DFT results

[CHGNet 0.3.0 (machine-learned potential)] ZrWO₄ in P2/c, no. 13: bulk modulus = 135 GPa
[LDA] L12 Ni3Mn in Pm-3m: volume = 10.4 Å³ per atom [expt.: volume = 11.60 Å³/atom (diffraction)]
[r2SCAN] ordered InP₀.₇₅As₀.₂₅ in Cm, no. 8, (001) in-plane biaxial strain of +1.5%: mean electron effective mass = 0.05 electron masses
[PBEsol] Hf3Si3N8 in R3: hole mass (harmonic mean over directions) = 1.510 m_e, shear modulus (Hill average) = 76.29 GPa, Young's modulus (Hill average) = 197.6 GPa, elastic constant C11 = 253.2 GPa, elastic constant C12 = 116.2 GPa
[PBE] MoPtSi in F-43m, no. 216, same cell size and shape as MoNiSi: density of states within about 0.2 eV of the Fermi level = 0.934 states/eV per atom, mean Fermi velocity = 3.048 10⁵ m/s, elastic constant C11 = 386.0 GPa, elastic constant C12 = 379.9 GPa, elastic constant C44 = -5.54 GPa
[PBE] NaAgO in I4/mmm, no. 139: formation energy = -0.84 eV per atom
[PBE] ZrSnO₄, isolated sheet: ionization potential = 7.95 eV
[PBE0@PBE] SnPS3 in P21/c, +1.5% biaxial strain in the (001) plane, other dimensions held: computed smallest direct gap = 3.382 eV
[PBE] ordered CoNiGe₀.₅Si₁.₅ in Pm, no. 6, (001) in-plane biaxial strain of +3%: volume = 12.7 Å³ per atom
[PBE+D3(BJ)] BiSbS₃ in C2, no. 5 (remark: doubtful: it relaxed to a cell whose proportions differ from the given one's by over 8%): hole mass (harmonic mean over directions) = 0.616 m_e
[optB88-vdW] La₂CdS₄ in Fd-3m, no. 227: formation energy = -1.85 eV per atom
[MACE-MPA-0 (machine-learned potential)] Fe2CoNi in Pmmm, +0.5% uniaxial strain along [010]: volume = 11.5 Å³ per atom
[PBEsol] Sr₂TiSnO₆ in I4/m, no. 87: volume = 12.5 Å³ per atom
[PBE] NiFe in C2/m, no. 12: lattice constant a = 8.352 Å, lattice constant b = 2.526 Å, lattice constant c = 4.399 Å, density = 8.327 g/cm³, mean distance to the nearest neighbour = 2.466 Å, β of the conventional cell = 100.1 ° [expt.: NiFe (tetrataenite, P4/mmm): density = 8.275 g/cm³ (calculated from cell)]
[PBE] MoReSe4, sheet, +0.8% uniaxial strain in its plane, at right angles to a shortest lattice vector: transverse strain in the plane = -0.157 %
[PBE] ordered GeTe₀.₅Se₀.₅, isolated sheet: hole mass (harmonic mean over directions) = 0.232 m_e
[PBE+D3(BJ)] Ti2Re2Se7Te in Pm: density = 7.681 g/cm³, mean distance to the nearest neighbour = 2.541 Å, lattice constant a = 6.013 Å, lattice constant b = 3.287 Å, lattice constant c = 12.56 Å, β of the conventional cell = 90.17 °
[vdW-DF2] cubic BaSnO₃, [111] axis strained uniaxially by +0.5%: volume = 15.9 Å³ per atom [expt.: unstrained BaSnO3 (Pm-3m): volume = 13.87 Å³/atom (diffraction)]
[PBEsol] NbW₃ in R-3m, no. 166: volume = 16.5 Å³ per atom
[r2SCAN] MgCdZn4O6 in P2/m, +1.6% biaxial strain in the (001) plane: mean electron effective mass = 0.21 electron masses
[PBE] YSc₂N₃ in P-3m1, no. 164 (remark: doubtful): shear modulus (Hill average) = 137.3 GPa, Young's modulus (Hill average) = 329.1 GPa, elastic constant C11 = 365.2 GPa, elastic constant C12 = 94.21 GPa, elastic constant C13 = 84.17 GPa, elastic constant C33 = 384.2 GPa
[PBE+U] KCo₃F₇ in C2/c, no. 15: volume = 13.3 Å³ per atom
[GFN1-xTB (tight binding)] SiC in P3m1, +3% biaxial strain in the (10-10) plane: hole mass (harmonic mean over directions) = 0.895 m_e, energy relative to the unstrained cell = 27.44 meV/atom, mean in-plane stress, positive in tension = 12.47 GPa [expt.: unstrained SiC (α, hexagonal, P63mc): hole mass = 1 m_e]
[PBEsol] TiTaNbN3 in Pmm2: density of states within about 0.4 eV of the Fermi level = 0.432 states/eV per atom
[SevenNet-0 (machine-learned potential)] Mg₄NSbI₂ in I-4m2, no. 119: lowest optical phonon at the zone centre (negative if imaginary) = -305.3 cm⁻¹
[PET-MAD-S 1.6 (machine-learned potential)] AgAlS₂ in P3m1, no. 156, [1-100] axis strained uniaxially by +2%: volume = 18.5 Å³ per atom [expt.: unstrained AgAlS2 (P3m1): volume = 18.14 Å³/atom (diffraction)]
[PBE+U] Ba₃Re₂NiO₉ in P6₃/mmc, no. 194: formation energy = -2.46 eV per atom
[SevenNet-l3i5 (machine-learned potential)] HfTaC₂ in R-3m, no. 166: formation energy = -0.87 eV per atom
[PBEsol] Si₂GeO₆ in C2, no. 5, (001) in-plane biaxial strain of +1.5% (remark: doubtful): shortest distance from Ge to its first shell of neighbours = 1.758 Å, longest distance from Ge to its first shell of neighbours = 1.760 Å
[HSE06+D3(BJ)-ATM] LaF3 in Pnma, -0.5% uniaxial strain along [100]: computed smallest direct gap = 9.677 eV [expt.: unstrained LaF3 (P-3c1): band gap = 10.0 eV (approximate)]
[PBE] ordered In₀.₆Al₀.₄As₀.₈Sb₀.₂ in R3m, no. 160: formation energy = -0.25 eV per atom
[HSE06] YAlO₃ in R-3c, no. 167: computed band gap = 6.75 eV